Calculated properties

ScGaN<sub>2</sub> in P3m1, No. 156, -1% biaxial strain parallel to (11-20) / PBE / volume per atom 13.1 A^3/atom
CoCu in Pmm2, No. 25, +1.5% biaxial strain parallel to (001) / PET-OMat-S (machine-learned potential) / volume per atom 11.5 A^3/atom
berlinite AlPO4 in P3121 / MACE-MPA-0 (machine-learned potential) / volume per atom 14.0 A^3/atom; vs observed: volume 12.89 Å³/atom (diffraction)
GaSc<sub>3</sub>AlN<sub>5</sub> in Cm, No. 8 / PET-OMAD-S (machine-learned potential) / volume per atom 10.3 A^3/atom
NdCr<sub>2</sub>SiC in Cmcm, No. 63 / PBE / volume per atom 14.8 A^3/atom
Fe2O3 in R-3c, -4.5% biaxial strain in the (0001) plane / rigid-ion Morse (force field) / volume per atom 9.0 A^3/atom; vs observed: unstrained Fe2O3 (C2/c): volume 10.07 Å³/atom (293 K, diffraction)
ZrPtP<sub>2</sub>Cl<sub>2</sub> in P2/m, No. 10 / PBE / volume per atom 21.1 A^3/atom
kesterite CZTSe in I-4, No. 82 / PET-OMat-S (machine-learned potential) / volume per atom 23.9 A^3/atom; vs observed: Cu2ZnSnSe4 (I-42m): volume 22.93 Å³/atom (diffraction)